Simulation summary

Crystal & Space group & Method & Result & lab value \\
\hline
NaGaSn$_3$ intermetallic & Pnma & HSE06+D3 & calculated min. direct gap 0.33 eV; density ρ 5.57 g/cm³; energy relative to competing phases 23 meV atom⁻¹ & - \\
barium iridium oxide Ba$_3$Ir$_2$O$_9$ & R3m & HSE06 & calculated min. direct gap 2.19 eV & - \\
GeB4O8 & C2 & HSE06 & calculated min. direct gap 7.56 eV; calculated SOC-corrected band gap 7.54 eV & - \\
cubic pyrochlore Y$_2$Ge$_2$O$_7$ & - & HSE06 & calculated min. direct gap 5.31 eV & - \\
ilmenite NiTiO$_3$ & R$\bar{3}$ & r²SCAN+U & calculated min. direct gap 3.27 eV & - \\
3R-AgCrO$_2$ & - & HSE06 & calculated min. direct gap 3.08 eV & smallest direct gap = 2.9 eV (powder, diffuse reflectance) \\
TlCu$_2$SbS$_4$ & Ama2 & HSE06 & calculated min. direct gap 1.64 eV; calculated SOC-corrected band gap 1.61 eV; density ρ 4.08 g/cm³; energy relative to competing phases 143 meV atom⁻¹ & - \\
Sr3Eu3Mg2Si4O16 & P2/c & HSE06 & calculated min. direct gap 2.99 eV & - \\
Tl3MoF6 & C2/m & r²SCAN+U & calculated min. direct gap 2.54 eV & - \\
YTa2O5N & Pc & HSEsol & calculated min. direct gap 4.30 eV; density ρ 8.41 g/cm³; energy relative to competing phases 56 meV atom⁻¹ & - \\
zinc manganese tungsten nitride ZnMn$_2$WN$_4$ & P$\bar{4}$2m & HSE06 & calculated min. direct gap 2.47 eV; density ρ 6.81 g/cm³; energy relative to competing phases 15 meV atom⁻¹ & - \\
Y$_2$CF$_2$ & P$\bar{3}$m1 & HSE06 & calculated min. direct gap 2.15 eV & - \\
Sc$_2$GeO$_5$ & C2/c & HSE06 & calculated min. direct gap 6.18 eV & - \\
CdBrCl & R3m & HSE06+D3 & calculated min. direct gap 4.30 eV; density ρ 4.77 g/cm³; energy relative to competing phases 6 meV atom⁻¹ & - \\
C$_2$ON$_2$ & Pbcn & HSE06 & calculated min. direct gap 6.68 eV & - \\
B$_6$TeO$_{12}$ & R$\bar{3}$ & HSE06 & calculated min. direct gap 5.85 eV & - \\
sodium gold oxide NaAuO$_2$ & P2$_1$/c & HSE06 & calculated min. direct gap 3.44 eV & - \\
Na$_2$MgCd$_3$Al$_2$Te$_8$ & P1 & HSE06 & calculated min. direct gap 2.34 eV; density ρ 4.41 g/cm³; energy relative to competing phases 13 meV atom⁻¹ & - \\
iron aluminum silicide Fe$_3$Al$_2$Si$_3$ & P$\bar{1}$ & HSE06 & calculated min. direct gap 1.16 eV & band gap = 0.18 eV (polycrystal, Arrhenius plot of resistivity) \\
hafnium tin selenide HfSn$_2$Se$_4$ & Pbam & HSE06 & calculated min. direct gap 1.29 eV & - \\
PdGe2O6 & P-31m & HSE06 & calculated min. direct gap 1.97 eV & - \\
α-CuNb$_2$O$_6$ & - & r²SCAN+U & calculated min. direct gap 2.23 eV; calculated SOC-corrected band gap 2.23 eV & CuNb2O6 (phase not stated): band gap = 1.9 eV \\
CoBO$_3$ & R$\bar{3}$c & HSE06 & calculated min. direct gap 3.36 eV; density ρ 5.05 g/cm³; energy relative to competing phases 96 meV atom⁻¹ & - \\
Ge3OF4 & P213 & HSE06 & calculated min. direct gap 4.99 eV & - \\